{"compound": "tetragonal TlInSe2", "method": "DFT (r2SCAN)", "ion-clamped dielectric constant": 8.44}
{"compound": "LiF", "space_group": "P63/mmc", "method": "DFT (r2SCAN)", "ion-clamped dielectric constant": 1.86, "frequency of the lowest Γ-point optical mode [1/cm]": 248, "highest Γ-point phonon frequency including LO–TO splitting [1/cm]": 681, "average frequency of the IR-active modes [1/cm]": 316, "measured": "LiF (Fm-3m): electronic permittivity 1.92"}
{"compound": "Rb2MgGeCl6", "space_group": "R-3", "method": "DFT (r2SCAN)", "ion-clamped dielectric constant": 3.25}
{"compound": "AlPO4", "space_group": "I-43d", "method": "DFT (r2SCAN)", "ion-clamped dielectric constant": 2.14, "measured": "AlPO4 (P3221): electronic permittivity 2.32 (in the basal plane, optical value quoted from Weber's handbook)"}
{"compound": "HgZn2S3", "space_group": "Cmc21", "method": "DFT (r2SCAN)", "ion-clamped dielectric constant": 6.25}
{"compound": "LaCuTeSe", "space_group": "P3m1", "method": "DFT (r2SCAN)", "ion-clamped dielectric constant": 9.09, "frequency of the lowest Γ-point optical mode [1/cm]": 69, "frequency of the highest phonon mode [1/cm]": 201}
{"compound": "Li5NBr2", "space_group": "Immm", "method": "DFT (r2SCAN)", "ion-clamped dielectric constant": 3.45, "minimum optical vibrational frequency [1/cm]": 81, "highest Γ-point phonon frequency including LO–TO splitting [1/cm]": 684, "in-phase vibration frequency of Li and its periodic replicas [1/cm]": 377}
{"compound": "Cs2PbClF3", "space_group": "I4mm", "method": "DFT (r2SCAN)", "ion-clamped dielectric constant": 2.63}
{"compound": "NaPt2S3", "space_group": "R-3m", "method": "DFT (r2SCAN)", "ion-clamped dielectric constant": 8.84}
{"compound": "BiSeI", "space_group": "Pnma", "method": "DFT (r2SCAN)", "ion-clamped dielectric constant": 10.37}
{"compound": "OsSeS", "space_group": "Pmn21", "method": "DFT (r2SCAN)", "ion-clamped dielectric constant": 16.76, "frequency of the lowest Γ-point optical mode [1/cm]": 116, "highest Γ-point phonon frequency including LO–TO splitting [1/cm]": 433, "Pekar factor 1/ε∞ − 1/ε_0": 0.0156}
{"compound": "rock-salt PbS", "method": "DFT (r2SCAN)", "ion-clamped dielectric constant": 14.35, "measured": "electronic permittivity 17.2 (298 K)"}
{"compound": "Li2PoO3", "space_group": "C2/c", "method": "DFT (r2SCAN)", "ion-clamped dielectric constant": 5.62, "minimum optical vibrational frequency [1/cm]": -134, "highest Γ-point phonon frequency including LO–TO splitting [1/cm]": 652}
{"compound": "MgSc2O4", "space_group": "R3m", "method": "DFT (r2SCAN)", "ion-clamped dielectric constant": 3.76, "frequency of the lowest Γ-point optical mode [1/cm]": 149, "highest Γ-point phonon frequency including LO–TO splitting [1/cm]": 723}
{"compound": "Pb3Br4Cl10", "space_group": "C2/m", "method": "DFT (r2SCAN)", "ion-clamped dielectric constant": 4.64}
{"compound": "chalcopyrite ZnSnP2", "space_group": "I-42d", "method": "DFT (r2SCAN)", "ion-clamped dielectric constant": 10.56, "frequency of the lowest Γ-point optical mode [1/cm]": 86, "highest Γ-point phonon frequency including LO–TO splitting [1/cm]": 360, "measured": "electronic permittivity 8.08 (chalcopyrite, 300 K)"}
{"compound": "PbF2", "space_group": "P-62m", "method": "DFT (r2SCAN)", "ion-clamped dielectric constant": 3.61, "minimum optical vibrational frequency [1/cm]": -63, "highest Γ-point phonon frequency including LO–TO splitting [1/cm]": 366, "measured": "PbF2 (phase not stated): electronic permittivity 3.08"}
{"compound": "K2Lu2HfO6", "space_group": "C2/m", "method": "DFT (r2SCAN)", "ion-clamped dielectric constant": 3.27}
{"compound": "LiBaCl3", "space_group": "R-3c", "method": "DFT (r2SCAN)", "ion-clamped dielectric constant": 3.09, "frequency of the lowest Γ-point optical mode [1/cm]": -20, "highest Γ-point phonon frequency including LO–TO splitting [1/cm]": 335}
{"compound": "MgCdSnSe4", "space_group": "Pnma", "method": "DFT (r2SCAN)", "ion-clamped dielectric constant": 7.06, "frequency of the lowest Γ-point optical mode [1/cm]": 27, "highest Γ-point phonon frequency including LO–TO splitting [1/cm]": 281}
{"compound": "LiCuZnS2", "space_group": "P3m1", "method": "DFT (r2SCAN)", "ion-clamped dielectric constant": 6.19, "minimum optical vibrational frequency [1/cm]": 50, "highest Γ-point phonon frequency including LO–TO splitting [1/cm]": 349, "in-phase vibration frequency of Li and its periodic replicas [1/cm]": 233}
{"compound": "RuOs3Si4", "space_group": "R3", "method": "DFT (r2SCAN)", "ion-clamped dielectric constant": 23.50, "frequency of the lowest Γ-point optical mode [1/cm]": 130, "highest Γ-point phonon frequency including LO–TO splitting [1/cm]": 499}
{"compound": "LiGaCl4", "space_group": "I-4", "method": "DFT (r2SCAN)", "ion-clamped dielectric constant": 2.63}
{"compound": "Be(BF4)F", "space_group": "P21", "method": "DFT (r2SCAN)", "ion-clamped dielectric constant": 1.81}